DFT results

compound, space group, system, method, remark, ω_max(Γ) [cm⁻¹], measured
4H-SiC, -, P = 7.5 GPa, Tersoff (force field), without LO-TO splitting, 1012, "SiC (3-layer polytype, F-43m) at ambient pressure: highest zone-centre phonon = 795 cm⁻¹ (Raman)"
cubic Mn3Ge, Pm-3m, in the unit cell of Ni3Ge, PET-OMat-S (machine-learned potential), without LO-TO splitting, 328, -
orthorhombic Ti2PbSrO6, Pmm2, -, SevenNet-0 (machine-learned potential), doubtful: it relaxed to a cell whose proportions differ from the given one's by over 8%; without LO-TO splitting, 757, -
cubic NaO3Cl, P2_13, -, GGA-PBEsol, without LO-TO splitting, 943, highest zone-centre phonon = 984 cm⁻¹ (Raman)